Computed values

Sn₃TiMg₂O₁₀ (space group Cm) by SevenNet-l3i5 (machine-learned potential) -> polycrystalline shear wave velocity 3.438 km/s, θD from elastic constants 486.2 K
cubic perovskite barium titanium oxide by optB88-vdW -> cell volume per atom 12.9 Å³ per atom; vs lab value: volume 12.86 Å³/atom (diffraction)
ScPb2NbO6 (space group Amm2) by B3LYP -> theoretical bandgap energy 4.28 eV; vs lab value: ScPb2NbO6 (alloy, Pm-3m): band gap 3.2 eV (optical absorption edge)
Al₄N₃P (space group P3m1) by PBEsol -> lattice parameter along the a axis 3.265 Å, c-axis lattice parameter 10.81 Å